Computed values

| compound | symmetry | system | theory | remark | result | measured |
|---|---|---|---|---|---|---|
| V$_3$Rh$_2$Pt | #123 | (1 1 0) slab, slab thickness = 7.6 Å | DFT (PBEsol) | - | DOS near E$_F$ (about ±0.2 eV) 1.340 states/eV per atom | - |
| Sr$_2$Cu$_3$Al$_6$ | #189 | (10-10) slab, slab thickness = 6.7 Å | r2SCAN+D3(BJ)-ATM | - | specific surface energy 1.1 J m⁻² | - |
| Hf$_2$V$_3$Rh | #166 | neutral antisite vanadium on the hafnium sublattice, supercell size: 24 atoms | r2SCAN meta-GGA | - | average nearest-neighbor outward relaxation at the defect site -0.029 angstrom; maximum host-atom displacement 0.045 angstrom | - |
| InCuHfSe3 | Cmcm | neutral In-on-Cu antisite, 36-atom cell | HSE06 hybrid DFT | - | calculated widest DOS gap near the Fermi level E$_F$ 1.229 eV; calculated HOMO-LUMO gap 0.000 eV | - |
| Ta2Nb4MoC7 | R-3m | B substituting for C (site 2 of 4), 14.3% B | HSE06 hybrid DFT | - | DOS near E$_F$ (about ±0.4 eV) 0.313 states/eV per atom | - |
| FrLiPo | #129 | (1 0 0) slab, slab thickness = 10.3 Å | r2SCAN meta-GGA | - | E$_{vac}$ − E$_{VBM}$ 3.7 eV | - |
| KNaLi$_4$Ag$_2$I$_8$ | #8 | - | DFT-LDA | - | effective mass of electrons 0.31 m0 | - |
| YMn2Ga2C | P4/mmm, No. 123 | - | DFT (PBEsol) | - | DOS near E$_F$ (about ±0.4 eV) 0.583 states/eV per atom; spin polarisation near the Fermi level -20.17 %; highest spin magnetic moment among all atomic sites 0.878 μB | - |
| Pb$_5$SnTe$_6$ | #12 | - | DFT (PBEsol) | - | B$_0$ 45 GPa | - |
| Bi$_{12}$SnO$_{20}$ | #197 | - | DSH | - | calculated widest DOS gap near the Fermi level E$_F$ 4.108 eV; calculated HOMO-LUMO gap 4.108 eV | band gap = 2.86 eV (powder, 295 K, diffuse reflectance) |
| InGa$_6$Sb$_7$ | #1 | neutral vacant antimony site (VSb) (site 5 of 7), supercell size: 28 atoms | HSE06 hybrid DFT | - | calculated widest DOS gap near the Fermi level E$_F$ 0.372 eV; calculated HOMO-LUMO gap 0.000 eV | - |
| Pd$_2$GeO$_6$ | - | neutral vacant oxygen site (VO) (next to 3 Pd) in a sheet, supercell size: 27 atoms | HSE06 hybrid DFT | - | calculated widest DOS gap near the Fermi level E$_F$ 1.613 eV; calculated HOMO-LUMO gap 1.613 eV | - |
| In2Ga2N3As | R3m | neutral N vacancy (next to 1 Ga), 32-atom cell, from the pure elements | r2SCAN+rVV10 | doubtful: it includes the strain energy of another functional's geometry | ΔE$_f$ 1.9 eV | - |
| YMnC$_2$ | #194 | - | PBEsol+DMFT | - | largest persistent d-electron local moment in the paramagnet 1.840 μB; maximum equal-time d-shell moment 2.572 μB | - |
| Mg2SiO4 | Fd-3m | Au substituting for Si, 1 in 8 | r2SCAN meta-GGA | - | cell length a 8.142 angstrom; mean dopant-site bond length (CN = 4) 2.019 angstrom; ΔV$_{atom}$/V$_{atom}$ 3.010 % | - |
| Si | P21/m | Al substituting for Si (site 7 of 9), 1 in 36 | r2SCAN meta-GGA | - | cell length a 6.671 angstrom; b-axis lattice constant 3.830 angstrom; lattice constant c 14.86 angstrom; mean dopant-site bond length (CN = 4) 2.440 angstrom; ΔV$_{atom}$/V$_{atom}$ 0.703 % | - |
| CoGe$_2$ | #140 | (1 0 1) slab, slab thickness = 3.8 Å | BLYP | - | DOS near E$_F$ (about ±0.2 eV) 0.832 states/eV per atom | - |
| Pd$_5$AuIn$_6$ | #10 | (0 0 1) slab, slab thickness = 7.0 Å | PET-OMAD-S (machine-learned potential) | doubtful | specific surface energy 0.8 J m⁻² | - |
| Ta$_2$NbWSi$_8$ | #10 | neutral vacant tantalum site (VTa) (site 1 of 2), supercell size: 24 atoms | DFT (PBEsol) | - | DOS near E$_F$ (about ±0.4 eV) 0.335 states/eV per atom | - |
| cubic BaZrO3 | Pm-3m | Sc substituting for Ba, 1 in 8 | DFT-LDA | doubtful | net spin magnetisation per cell 0.318 μB; highest spin magnetic moment among all atomic sites 0.189 μB | - |
| PdPtSb2 | P-3m1 | Sn substituting for Sb, 1 in 18 | SevenNet-l3i5 (machine-learned potential) | - | substitution energy -0.2 eV | - |
| Ba2Sr2HfSnS8 | Pm | - | r2SCAN meta-GGA | - | effective mass of electrons 0.82 m0 | - |
| ZnAlPS | #160 | (11-20) slab, slab thickness = 17.2 Å | DFT (PBEsol) | - | calculated band gap 1.8 eV | - |
| YNiF$_5$ | #15 | (1 0 0) slab, slab thickness = 8.1 Å | r2SCAN meta-GGA | not the ground state | highest spin magnetic moment among all atomic sites 1.737 μB | - |
| Ni$_2$Mo$_3$O$_8$ | #186 | nickel-site antimony (SbNi) (6-fold site), 1 in every 4 substituted | HSE06 hybrid DFT | doubtful | net spin magnetisation per cell 5 μB | - |
| LaW$_8$C$_9$ | #160 | dopants on nearby sites | DFT (PBEsol) | - | DOS near E$_F$ (about ±0.4 eV) 0.303 states/eV per atom; binding energy E$_b$ of the defect pair (negative for attraction) -3.088 eV | - |
| In$_4$Al$_3$PAs$_6$ | #160 | neutral vacant arsenic site (VAs) (site 4 of 6), 42-atom cell, chemical potentials of the pure elements | DFT-LDA | doubtful: it includes the strain energy of another functional's geometry | ΔE$_f$ 2.3 eV | - |
| CaGa2SiN4 | I-42m | (100) surface, 4.9 Å film | HISS+SOC | - | calculated minimum direct band gap 1.732 eV | - |
| Ag$_2$IrF$_6$ | #162 | silver-site lead (PbAg), Pb doping level: 8.33% | r2SCAN meta-GGA | - | cell length a 5.559 angstrom; lattice constant c 4.950 angstrom; mean dopant-site bond length (CN = 6) 2.466 angstrom; ΔV$_{atom}$/V$_{atom}$ 0.169 % | - |
| CrPt | #123 | - | DFT (PBEsol) | not the ground state | cell length a 2.631 angstrom; lattice constant c 3.805 angstrom | - |
| V$_2$RhGa | #139 | - | DFT (PBEsol) | - | DOS near E$_F$ (about ±0.4 eV) 0.766 states/eV per atom | - |
| LaAg$_2$Sn$_2$ | #139 | (1 0 0) slab, slab thickness = 4.5 Å | PET-OMAD-S (machine-learned potential) | - | specific surface energy 0.9 J m⁻² | - |